Calculated properties

[PBE0] Ca2AlNbO6 (P21/c): a = 5.353 angstrom, cell length b = 5.417 angstrom, unit cell dimension c = 9.286 angstrom, crystallographic angle β = 125.09 °; vs experiment: a = 5.378, b = 5.415 Å (X-ray powder diffraction, on the paper's own axes)
[DFT (r2SCAN)] tetragonal CsAuCl₃ perovskite: formation energy per atom = -1.26 eV/atom
[DFT-PBE] trigonal Cr₂N (chromium heminitride) (P3̄1m, no. 162): spin moment per Cr atom = 0.90 μB
[DFT-PBEsol] monoclinic Cs₂CO₃ (dicesium carbonate) (P2₁/c, no. 14): calculated energy gap = 3.42 eV
[G0W0@PBE] orthorhombic CsPbI₂Br (Pnma, no. 62), geometry: r2SCAN-rVV10: calculated minimum direct band gap = 2.99 eV
[DFT (r2SCAN)] Ta₂AlC MAX phase (P6₃/mmc, no. 194): cohesion energy = 7.34 eV/atom
[r2SCAN+rVV10] tetragonal Rh₂FeSn (I4/mmm, no. 139): cohesion energy = 5.41 eV/atom
[PBE0] Ba2BiInS5 (Cmc21): atomic volume = 27.6 Å3/atom; vs experiment: volume 27.36 Å³/atom (293 K, diffraction)
[rVV10] orthorhombic cesium sulphate: atomic volume = 20.0 Å3/atom; vs experiment: volume 20.00 Å³/atom (diffraction)
[optB86b-vdW] face-centered tetragonal indium metal: bulk modulus B0 = 40 GPa; vs experiment: bulk modulus 41.1 GPa (fct)
[HSE06+D3] orthorhombic calcium dichloride (Pnnm, no. 58): formation energy per atom = -2.72 eV/atom; vs experiment: formation enthalpy -795 kJ/mol (298.15 K)
[DFT-PBEsol] orthorhombic YFeO3 (Pnma): a = 5.610 angstrom, cell length b = 7.516 angstrom, unit cell dimension c = 5.220 angstrom; vs experiment: a = 5.591, b = 7.605, c = 5.283 Å (orthorhombic perovskite, 300 K, Pnma setting, powder XRD, on the paper's own axes)
[LAK] rhombohedral NaYbS₂ (R3̄m, no. 166) (remark: in its own antiferromagnetic order): magnetic moment = 0.00 μB per atom; vs experiment: saturation moment per atom 0.4 μB (in a saturating field, in the basal plane, high-field magnetization)
[PBEsol, harmonic, on the crystal relaxed again in that] xenotime YPO4 (I41/amd) (remark: without LO-TO splitting): highest phonon wavenumber at q = 0 (without LO–TO splitting) = 1036 cm⁻¹; vs experiment: highest zone-centre phonon 1058 cm⁻¹ (Raman)
[MACE-MPA-0 (a learned potential that was trained on PBE), at its own relaxed structure and not DFT's] hexagonal dinickel phosphide: atomic volume = 11.1 Å3/atom; vs experiment: volume 11.17 Å³/atom (diffraction)
[optB88-vdW] monoclinic Gd(NO₃)(OH)₂ (P2₁, no. 4): spin moment per Gd atom = 6.84 μB
[B3LYP] orthorhombic BaNiF₄ (barium nickel tetrafluoride) (Cmc2₁, no. 36): spin moment per Ni atom = 1.73 μB; vs experiment: ordered moment 1.96 μB (orthorhombic, for Ni, 4.2 K)
[PBE+U] marokite (CaMn₂O₄): a = 3.221 angstrom, cell length b = 10.175 angstrom, unit cell dimension c = 9.782 angstrom; vs experiment: a = 3.149, b = 9.98, c = 9.66 Å (280 K, diffraction, on the paper's own axes)
[PBE0] C15 YFe₂ (Fd3̄m, no. 227): magnetic moment = 1.28 μB per atom; vs experiment: saturation moment per atom 0.9333 μB
[vdW-DF3-opt2] tetragonal moly disilicide: atomic volume = 13.5 Å3/atom; vs experiment: volume 13.42 Å³/atom (diffraction)
[BLYP] cubic Bi₄Si₃O₁₂ (bismuth orthosilicate) (I4̄3d, no. 220): bulk modulus B0 = 46 GPa
[B3LYP] YSAG (yttrium scandium aluminium garnet): calculated minimum direct band gap = 6.38 eV; vs experiment: band gap 6.0 eV (garnet, 298 K)
[PET-OMat (a learned potential that was trained on PBE), at its own relaxed structure and not DFT's] laurite (ruthenium(IV) sulfide): formation energy per atom = -0.54 eV/atom; vs experiment: formation enthalpy -201 kJ/mol
[BEEF-vdW] orthorhombic Mn₃B₄ (Immm, no. 71): formation energy per atom = -0.42 eV/atom; vs experiment: formation enthalpy -236.4 kJ/mol (orthorhombic, 298 K)